Computed values

When InS in Pnnm is calculated with DFT-LDA (remark: doubtful: it relaxed to a cell whose proportions differ from the given one's by over 8%), the volume is 22 Å³ per atom. Experimentally, InS (Pnnm) has a volume of 23.29 Å³/atom (diffraction).
We ran r2SCAN meta-GGA on Ni3AlSi2 in P4/mmm (at 2.5 GPa) and found that its volume is 11 Å³ per atom.
We ran DFT-LDA on CaCrIrGe2 in I-4m2 and found that its volume is 17 Å³ per atom.
When InAl3N2P2 in Cmm2 is calculated with GGA-PBEsol, the volume is 16 Å³ per atom.
We ran GGA-PBEsol on Fe2Si in P-3m1 (-1% biaxial strain in the (0001) plane) and found that its volume is 10 Å³ per atom.
When C22H17N in C2 (at 4 GPa) is calculated with PET-OMAD-S+D3(BJ) (machine-learned potential), the volume is 8 Å³ per atom. Experimentally, C22H17N (C2) at ambient pressure has a volume of 9.67 Å³/atom (133 K, diffraction).
We ran PET-OMat-S+D3(BJ) (machine-learned potential) on SeF6 in Im-3m (at 6 GPa) and found that its volume is 13 Å³ per atom.
When TaCo in Pm-3m (-2% biaxial strain in the (001) plane) is calculated with SOGGA (remark: not the ground state), the volume is 14 Å³ per atom.